Calculated properties

PET-OMat-S (machine-learned potential) gives tetragonal MoCr3O12 [I4mm, tetragonal] (under 6 GPa) a volume per atom of 13 Å³ per atom.
optB88-vdW predicts that trigonal ZnBeSeTe [P3m1, trigonal] has an elastic constant C13 of 28.73 GPa, an elastic constant C33 of 132.3 GPa and an elastic constant C44 of 25.59 GPa.
optB88-vdW gives NbMoPt6 [P-6m2] a volume per atom of 16 Å³ per atom.
DFT (PBEsol) gives Mg3FeF8 [Cmmm] a lowest ω_opt(Γ) (< 0 if imaginary) of 78.56 cm⁻¹.
DFT (PBEsol) gives 4H hexagonal Ag a N(E) within ~0.2 eV of EF of 0.272 states/eV per atom, a ⟨vF⟩ of 13.60 10⁵ m/s and an energy per atom referenced to the R-3m structure of 0.37 meV per atom.
PET-OMat-S (machine-learned potential) gives hexagonal TlScS2 [P63/mmc, hexagonal] (+1.2% (10-10) biaxial strain) a volume per atom of 24 Å³ per atom.
MACE-MPA-0 (machine-learned potential) gives tetragonal Mg4As2Se [P4/mmm, tetragonal] a volume per atom of 23 Å³ per atom.
MACE-MPA-0 (machine-learned potential) predicts that TaNiSi2 [P4/mmm] (remark: without LO-TO splitting) has a top zone-centre optical mode of 308 cm⁻¹.
PET-OMat-S (machine-learned potential) predicts that tetragonal Ga2Co3Fe3C [P4mm, tetragonal] (+1% (001) biaxial strain) has an energy relative to the unstrained structure of 1.623 meV per atom and an avg. in-plane stress (+ = tension) of 2.280 GPa.
WC+SOC predicts that trigonal SnAg [P3m1, trigonal] (remark: doubtful) has a N(E) within ~0.2 eV of EF of 0.429 states/eV per atom and a ⟨vF⟩ of 8.919 10⁵ m/s.
PET-OMat-S (machine-learned potential) gives hexagonal NbHfN2 [P-6m2, hexagonal] (+1.5% (0001) biaxial strain) an energy relative to the unstrained structure of 8.754 meV per atom and an avg. in-plane stress (+ = tension) of 8.118 GPa.
Experimentally, unstrained TiO2 (anatase, I41/amd) has an electron mass of 1 m_e (smallest effective mass, slightly oxygen-deficient). rSCAN predicts that TiO2 [Fm-3m] (on the lattice of HfO2) has a CBM effective mass of 1.03 mₑ.
HSE06 hybrid DFT predicts that α-BeCl2 [Ibam, orthorhombic] (+1% (100) biaxial strain) has a computed minimum direct band gap of 8.153 eV.
DFT (PBE) gives cubic CdNiHo4 [F-43m, cubic] a volume per atom of 25 Å³ per atom.
DFT (PBE) gives rock-salt NbC (+1.6% (001) biaxial strain) a lowest ω_opt(Γ) (< 0 if imaginary) of 465.7 cm⁻¹.
Experimentally, Nb5N6 (P63/mcm) has a volume of 11.02 Å³/atom (diffraction). MACE-MPA-0 (machine-learned potential) predicts that hexagonal Nb5N6 [P63/mcm, hexagonal] has a volume per atom of 11 Å³ per atom.
PET-MAD-S 1.6 (machine-learned potential) gives monoclinic Pd2Rh [C2/m, monoclinic] a volume per atom of 14 Å³ per atom.
PET-MAD-S 1.6 (machine-learned potential) predicts that tetragonal In2CuLiTe4 [I-4, tetragonal] has a volume per atom of 32 Å³ per atom.
PET-MAD-S 1.6 (machine-learned potential) predicts that 4H-SiC (initialized in form 2 of P63mc) has an energy per atom referenced to the P3m1 structure of 0.46 meV per atom.
LAK predicts that Co3NiCu3Ag [P-6m2] has a N(E) within ~0.2 eV of EF of 0.590 states/eV per atom, a near-EF spin polarization of -54.79 % and a largest on-site spin moment of 2.033 Bohr magnetons.
r2SCAN meta-GGA gives rhombohedral AlY3O6 [R3, rhombohedral] (remark: doubtful) an orientationally averaged effective hole mass (harmonic average) of 2.242 mₑ.
DFT (PBE) predicts that orthorhombic AsTaO4 [Pnna, orthorhombic] has an enthalpy of formation of -2.1 eV per atom.
PBE+D3(BJ) predicts that orthorhombic VW3S8 [Pmm2, orthorhombic] (+1.6% axial strain along [100] at fixed cross-section) has an average nearest-neighbor distance of 2.383 Å, a shortest V–neighbor distance in the first coordination shell of 2.353 Å and a longest V–X distance (X = first-shell neighbor) of 2.362 Å.
DFT (PBEsol) predicts that tetragonal AlTlF4 [P4/mmm, tetragonal] has an enthalpy of formation of -3.0 eV per atom.
GFN1-xTB (tight binding) predicts that rhombohedral ordered Al0.5Ga1.5O3 [R3, rhombohedral] has a volume per atom of 10 Å³ per atom.
PW91 predicts that In3Pb2Se2 [R-3m] (remark: doubtful: it includes the strain energy of another functional's geometry) has an enthalpy of formation of 0.0 eV per atom.
rVV10 gives AuGaSeTe [P3m1] (at 2 GPa) a computed energy gap of 0.0 eV.
vdW-DF-cx gives Ag5CuSn2 [Pmm2] (-2% biaxial strain in the (010) plane) a volume per atom of 18 Å³ per atom.
DFT (PBEsol) predicts that InGa3As4 [P-43m] (+2.4% biaxial strain in the (001) plane, other dimensions held) (remark: doubtful) has an energy relative to the unstrained structure of 11.40 meV per atom.
DFT (PBEsol) predicts that In2Cu [Fm-3m] (+0.8% uniaxial strain along [001]) has a N(E) within ~0.2 eV of EF of 0.339 states/eV per atom, a ⟨vF⟩ of 12.69 10⁵ m/s, an energy relative to the unstrained structure of 0.452 meV per atom and a σ (uniaxial, tension positive) of 0.873 GPa.
PBE+D3(BJ) predicts that trigonal ordered MoS1.5Se0.5 [P3m1, trigonal] ([11-20] axis strained uniaxially by +2.4%) has a mean transverse strain ε_trans of -0.455 %.
DFT (PBE) predicts that trigonal Co2Ir [P-3m1, trigonal] ([0001] axis strained uniaxially by +1.2%) (remark: not the ground state) has a net spin moment of 1.1 μ_B/atom.